First-principles data

Formula, Symmetry, Method, Remark, Result, experiment
cubic NiPt3Si8, Pm-3m, MACE-MPA-0 (machine-learned potential), -, shear modulus (Hill average) 28.75 GPa; Young's modulus (Hill average) 80.92 GPa; highest zone-centre vibration of the computed cell 312.2 cm⁻¹; energy of mixing from NiSi2 and PtSi2 in the Fm-3m structure 5.948 meV/atom; Poisson's ratio (Hill average) 0.407; longitudinal speed of sound in a polycrystal 4.907 km/s, -
tetragonal ZrNbMn2, P4/mmm, MACE-MPA-0 (machine-learned potential), -, shear modulus (Hill average) 65.88 GPa; Young's modulus (Hill average) 174.8 GPa; elastic constant C11 318.2 GPa; elastic constant C12 97.41 GPa; elastic constant C13 103.4 GPa; elastic constant C33 271.1 GPa, -
orthorhombic Zr2Ru3NiSi2Ge, Amm2, PET-OMat-S (machine-learned potential), -, shear modulus (Hill average) 76.71 GPa; Young's modulus (Hill average) 202.2 GPa; highest zone-centre vibration of the computed cell 410.4 cm⁻¹; Poisson's ratio (Hill average) 0.318; longitudinal speed of sound in a polycrystal 5.950 km/s; transverse speed of sound in a polycrystal 3.075 km/s, -
orthorhombic CuAgIn4As2Te4, C222, r2SCAN, -, shear modulus (Hill average) 20.23 GPa; Young's modulus (Hill average) 53.33 GPa; energy of mixing from CuIn2AsTe2 and AgIn2AsTe2 in the I-4m2 structure 1.373 meV/atom; Poisson's ratio (Hill average) 0.318; longitudinal speed of sound in a polycrystal 3.619 km/s; transverse speed of sound in a polycrystal 1.869 km/s, -
monoclinic Tl6SePo2, C2/m, PET-MAD-S 1.6 (machine-learned potential), -, shear modulus (Hill average) 5.31 GPa; Young's modulus (Hill average) 14.05 GPa; Poisson's ratio (Hill average) 0.323; longitudinal speed of sound in a polycrystal 1.583 km/s; transverse speed of sound in a polycrystal 0.809 km/s; elastic Debye temperature 79.43 K, -
CoCu3Ni, Cm, PET-OMat-S (machine-learned potential), -, shear modulus (Hill average) 64.64 GPa; Young's modulus (Hill average) 171.5 GPa; highest zone-centre vibration of the computed cell 254.1 cm⁻¹; Poisson's ratio (Hill average) 0.326; longitudinal speed of sound in a polycrystal 5.283 km/s; transverse speed of sound in a polycrystal 2.682 km/s, -
In2Al2PSb3, Cmm2, PBEsol, -, shear modulus (Hill average) 26.58 GPa; Young's modulus (Hill average) 68.41 GPa; highest zone-centre vibration of the computed cell 354.7 cm⁻¹; Poisson's ratio (Hill average) 0.287; Vickers hardness (empirical estimate) 4.013 GPa; longitudinal speed of sound in a polycrystal 4.298 km/s, -
BaGaAlSe4, P4/nbm, r2SCAN, -, shear modulus (Hill average) 17.26 GPa; Young's modulus (Hill average) 43.39 GPa; elastic constant C11 47.79 GPa; elastic constant C12 16.92 GPa; elastic constant C13 15.76 GPa; elastic constant C33 81.65 GPa, -
tetragonal BeCu2Cl4, I-42m, GFN1-xTB (tight binding), -, shear modulus (Hill average) 10.05 GPa; Young's modulus (Hill average) 27.44 GPa; elastic constant C11 40.93 GPa; elastic constant C12 27.21 GPa; elastic constant C13 31.77 GPa; elastic constant C33 46.41 GPa, -
cubic Hf3Pb, Pm-3m, PET-OMat-S (machine-learned potential), -, shear modulus (Hill average) 24.72 GPa; Young's modulus (Hill average) 68.16 GPa; elastic constant C11 101.1 GPa; elastic constant C12 89.69 GPa; elastic constant C44 57.82 GPa; Poisson's ratio (Hill average) 0.379, -
monoclinic FeCuPd8Pt, Cm, MACE-MPA-0 (machine-learned potential), -, shear modulus (Hill average) 59.96 GPa; Young's modulus (Hill average) 160.7 GPa; highest zone-centre vibration of the computed cell 202.3 cm⁻¹; energy of mixing from Fe2Pd8Pt and Cu2Pd8Pt in the C2/m structure -7.719 meV/atom; Poisson's ratio (Hill average) 0.340; longitudinal speed of sound in a polycrystal 4.573 km/s, -
orthorhombic Rh6NiAl5, Cmmm, SevenNet-l3i5 (machine-learned potential), -, shear modulus (Hill average) 61.02 GPa; Young's modulus (Hill average) 166.5 GPa; Poisson's ratio (Hill average) 0.364; longitudinal speed of sound in a polycrystal 5.859 km/s; transverse speed of sound in a polycrystal 2.708 km/s; elastic Debye temperature 381.6 K, -
Ag7Cu3, P4/mmm, EAM (force field), -, shear modulus (Hill average) 30.74 GPa; Young's modulus (Hill average) 84.54 GPa; elastic constant C11 151.3 GPa; elastic constant C12 77.92 GPa; elastic constant C13 107.3 GPa; elastic constant C33 127.4 GPa, -
chalcopyrite AgGaSe2, I-42d, HSE06, -, shear modulus (Hill average) 19.58 GPa; Young's modulus (Hill average) 52.53 GPa; elastic constant C11 74.48 GPa; elastic constant C12 46.65 GPa; elastic constant C13 47.01 GPa; elastic constant C33 66.76 GPa, "C11 = 80.1 GPa (inelastic neutron scattering), C12 = 51.6 GPa (inelastic neutron scattering), C13 = 52.6 GPa (inelastic neutron scattering), C33 = 70.7 GPa (inelastic neutron scattering)"
tetragonal ZnIn2Se4, P-42m, r2SCAN, -, shear modulus (Hill average) 21.51 GPa; Young's modulus (Hill average) 54.83 GPa; elastic constant C11 57.95 GPa; elastic constant C12 32.28 GPa; elastic constant C13 32.04 GPa; elastic constant C33 56.05 GPa, -
orthorhombic BaSc2HfO6, Pmc21, MACE-MPA-0 (machine-learned potential), -, shear modulus (Hill average) 60.85 GPa; Young's modulus (Hill average) 160.3 GPa; Poisson's ratio (Hill average) 0.318, -
Ti3NbC2N2, R3m, PET-MAD-S 1.6 (machine-learned potential), -, shear modulus (Hill average) 154.7 GPa; Young's modulus (Hill average) 385.1 GPa; elastic constant C11 448.9 GPa; elastic constant C12 141.1 GPa; elastic constant C13 165.9 GPa; elastic constant C33 415.4 GPa, -
hexagonal FeCo3Ni3, P63/m, MACE-MPA-0 (machine-learned potential), -, shear modulus (Hill average) 91.84 GPa; Young's modulus (Hill average) 238.6 GPa; elastic constant C11 331.6 GPa; elastic constant C12 143.6 GPa; elastic constant C13 111.1 GPa; elastic constant C33 387.1 GPa, -
triclinic AuGaTe3, P-1, PET-OMat-S+D3(BJ) (machine-learned potential), -, shear modulus (Hill average) 13.96 GPa; Young's modulus (Hill average) 36.36 GPa; Poisson's ratio (Hill average) 0.302; longitudinal speed of sound in a polycrystal 2.541 km/s; transverse speed of sound in a polycrystal 1.354 km/s; elastic Debye temperature 147.7 K, -
monoclinic CuAgBiO3, Pc, SevenNet-0 (machine-learned potential), -, shear modulus (Hill average) 17.59 GPa; Young's modulus (Hill average) 48.97 GPa; highest zone-centre vibration of the computed cell 482.7 cm⁻¹; Poisson's ratio (Hill average) 0.392; longitudinal speed of sound in a polycrystal 3.545 km/s; transverse speed of sound in a polycrystal 1.494 km/s, -
orthorhombic TiAl3Co2Cu4, Amm2, MACE-MPA-0 (machine-learned potential), -, shear modulus (Hill average) 66.29 GPa; Young's modulus (Hill average) 173.4 GPa; highest zone-centre vibration of the computed cell 331.1 cm⁻¹; energy of mixing from Ti2CoCu2 and Al2CoCu2 in the I4/mmm structure -34.04 meV/atom; Poisson's ratio (Hill average) 0.308; longitudinal speed of sound in a polycrystal 5.998 km/s, -
ScTi2Ir9, P4/mmm, PET-MAD-S 1.6 (machine-learned potential), -, shear modulus (Hill average) 154.8 GPa; Young's modulus (Hill average) 384.6 GPa; elastic constant C11 389.9 GPa; elastic constant C12 183.6 GPa; elastic constant C13 179.6 GPa; elastic constant C33 376.6 GPa, -
triclinic ordered Sr0.5Ca0.5RuPb2O6, P-1, SevenNet-l3i5 (machine-learned potential), -, shear modulus (Hill average) 32.07 GPa; Young's modulus (Hill average) 85.15 GPa; highest zone-centre vibration of the computed cell 596.1 cm⁻¹; energy of mixing from SrRuPb2O6 and CaRuPb2O6 in the P21/c structure 5.368 meV/atom; Poisson's ratio (Hill average) 0.328; longitudinal speed of sound in a polycrystal 4.072 km/s, -
Cd4MgS3TeSe, Cm, SevenNet-0 (machine-learned potential), -, shear modulus (Hill average) 13.68 GPa; Young's modulus (Hill average) 37.27 GPa; highest zone-centre vibration of the computed cell 316.3 cm⁻¹; energy of mixing from Cd4MgS3Te2 and Cd4MgS3Se2 in the Cm structure 5.217 meV/atom; Poisson's ratio (Hill average) 0.363; longitudinal speed of sound in a polycrystal 3.722 km/s, -
Pd2Ni2AgIn5, P3m1, MACE-MPA-0 (machine-learned potential), -, shear modulus (Hill average) 33.57 GPa; Young's modulus (Hill average) 88.91 GPa; elastic constant C11 124.2 GPa; elastic constant C12 69.83 GPa; elastic constant C13 51.74 GPa; elastic constant C33 164.8 GPa, -
Ba2LaAcO4I2, Amm2, MACE-MPA-0 (machine-learned potential), -, shear modulus (Hill average) 15.63 GPa; Young's modulus (Hill average) 41.02 GPa; highest zone-centre vibration of the computed cell 504.1 cm⁻¹; energy of mixing from BaAcO2I and BaLaO2I in the I4mm structure -2.360 meV/atom; Poisson's ratio (Hill average) 0.312; longitudinal speed of sound in a polycrystal 3.132 km/s, -
AgPt3Cu2Al10, Amm2, EAM (force field), -, shear modulus (Hill average) 46.20 GPa; Young's modulus (Hill average) 122.5 GPa; highest zone-centre vibration of the computed cell 327.0 cm⁻¹; energy of mixing from Ag2CuAl5 and Pt2CuAl5 in the Cmmm structure 29.04 meV/atom; Poisson's ratio (Hill average) 0.325; longitudinal speed of sound in a polycrystal 4.902 km/s, -
MnCo5, Amm2, SevenNet-l3i5 (machine-learned potential), -, shear modulus (Hill average) 100.3 GPa; Young's modulus (Hill average) 228.5 GPa; highest zone-centre vibration of the computed cell 334.9 cm⁻¹; Poisson's ratio (Hill average) 0.139; longitudinal speed of sound in a polycrystal 5.106 km/s; transverse speed of sound in a polycrystal 3.305 km/s, -
Fe3Co5, I4/mmm, MEAM (force field), doubtful: it relaxed to a cell whose proportions differ from the given one's by over 8%, shear modulus (Hill average) 81.87 GPa; Young's modulus (Hill average) 217.7 GPa; highest zone-centre vibration of the computed cell 332.4 cm⁻¹; energy of mixing from Fe and Co in the Fm-3m structure -67.52 meV/atom; Poisson's ratio (Hill average) 0.330; longitudinal speed of sound in a polycrystal 6.203 km/s, -
tetragonal LaIn6, P4/nbm, PBEsol, -, shear modulus (Hill average) 27.30 GPa; Young's modulus (Hill average) 69.70 GPa; elastic constant C11 81.30 GPa; elastic constant C12 31.11 GPa; elastic constant C13 32.95 GPa; elastic constant C33 118.2 GPa, -
Nb3V5Pd, Imm2, MACE-MPA-0 (machine-learned potential), -, shear modulus (Hill average) 38.59 GPa; Young's modulus (Hill average) 107.9 GPa; highest zone-centre vibration of the computed cell 225.3 cm⁻¹; energy of mixing from Nb8Pd and V8Pd in the I4/mmm structure 33.14 meV/atom; Poisson's ratio (Hill average) 0.398; longitudinal speed of sound in a polycrystal 5.419 km/s, -
HfZr3S8, R-3m, SevenNet-l3i5+D3(BJ) (machine-learned potential), -, shear modulus (Hill average) 22.20 GPa; Young's modulus (Hill average) 56.76 GPa; elastic constant C11 120.4 GPa; elastic constant C12 34.40 GPa; elastic constant C13 15.96 GPa; elastic constant C33 50.79 GPa, -